Simulation summary

hexagonal LaAlO3 (P63/mmc) by DFT (r2SCAN) => calculated least direct gap 4.02 eV [measured: LaAlO3 (perovskite, R-3c): band gap = 5.6 eV]
tetragonal Na3Cd4VS8 (P-4) by hybrid DFT (HSE06) => calculated least direct gap 1.88 eV, calculated band gap with spin-orbit coupling 1.86 eV
orthorhombic SrLa3SbSe4 (Pnma) by DFT (r2SCAN) => calculated least direct gap 0.92 eV
monoclinic BaPbO2 (C2/c) by r²SCANh => calculated least direct gap 2.75 eV, density 7.85 g/cm³, energy above competing phases 65 meV/atom
monoclinic Ba3B16O8 (C2) by DFT (r2SCAN) => calculated least direct gap 0.56 eV
tetragonal K3SmSb2 (I-42d) by HSEsol (remark: 4f levels left out) => calculated least direct gap 1.70 eV, calculated band gap with spin-orbit coupling 1.61 eV
cubic KLaRuH6 (F-43m) by hybrid DFT (HSE06) => calculated least direct gap 3.69 eV
theta-Al2O3, non-spin-polarized by r²SCAN+rVV10 => calculated least direct gap 5.85 eV [measured: Al2O3 (R-3c): band gap = 8.8 eV]
gamma-Si3N4 (Fd-3m) by hybrid DFT (HSE06) => calculated least direct gap 4.80 eV [measured: band gap = 4.8 eV (c (cubic))]
Cu2SnPS4F (P21/c) by r²SCAN+rVV10 => calculated least direct gap 1.21 eV
Ca3SiO (Pnma) by hybrid DFT (HSE06) => calculated least direct gap 0.61 eV [measured: band gap = 0.87 eV (powder, diffuse reflectance)]
orthorhombic CsMn4AsS3 (Cmcm) by hybrid DFT (HSE06) => calculated least direct gap 2.70 eV, density 3.21 g/cm³, energy above competing phases 7 meV/atom
Y2CoVN4 (P21/m) by DFT (r2SCAN) => calculated least direct gap 0.17 eV
BiInO3 (Cmc21) by hybrid DFT (HSE06) => calculated least direct gap 3.15 eV
orthorhombic CaPtGa2O5 (Pnma) by DFT (r2SCAN) => calculated least direct gap 2.10 eV
monoclinic InBS3 (C2/c) by r²SCAN+rVV10 => calculated least direct gap 2.43 eV
NbO(PO4) (Pnma) by hybrid DFT (HSE06) => calculated least direct gap 4.91 eV
tetragonal VSeF2 (I4/mmm) by r²SCAN+U+rVV10 => calculated least direct gap 1.16 eV
monoclinic MoSe3 (P21) by r²SCAN+rVV10 => calculated least direct gap 1.10 eV
B1 ZnO by hybrid DFT (HSE06) => calculated least direct gap 3.94 eV [measured: ZnO (adamantine, P63mc): band gap = 3.3 eV (300 K)]
orthorhombic Sb2SiSe5 (Cmc21) by r²SCAN+rVV10 => calculated least direct gap 0.96 eV
trigonal Cs3(CN)2Cl (P-3m1) by hybrid DFT (HSE06) => calculated least direct gap 6.26 eV
cubic ordered ZnTe0.75Se0.25 (P-43m) by hybrid DFT (HSE06) => calculated least direct gap 2.03 eV, calculated band gap with spin-orbit coupling 1.76 eV
Li2AgSiO4 (Pc) by hybrid DFT (HSE06) => calculated least direct gap 1.45 eV
rhombohedral Cs6O(NO3)(N3)3 (R-3c) by hybrid DFT (HSE06) => calculated least direct gap 2.54 eV, calculated band gap with spin-orbit coupling 2.54 eV
monoclinic BiAlO3 (Cm) by hybrid DFT (HSE06) => calculated least direct gap 3.67 eV
rhombohedral Fe3AlO6 (R3) by hybrid DFT (HSE06) => calculated least direct gap 3.53 eV, density 5.00 g/cm³, energy above competing phases 27 meV/atom
triclinic RbSrSi2NH6F22 (P1) by hybrid DFT (HSE06) => calculated least direct gap 6.83 eV
trigonal V2MoSe6 (P-3m1) by r²SCAN+rVV10 => calculated least direct gap 0.44 eV
orthorhombic CaAgCu2Co2Ge2O12 (Pnnn) by hybrid DFT (HSE06) => calculated least direct gap 1.49 eV
rhombohedral Sc2Be6C4O (R-3m) by hybrid DFT (HSE06) => calculated least direct gap 2.42 eV
rhombohedral Ca2Mg3CdNiS7 (R3m) by hybrid DFT (HSE06) => calculated least direct gap 3.07 eV, density 3.43 g/cm³, energy above competing phases 70 meV/atom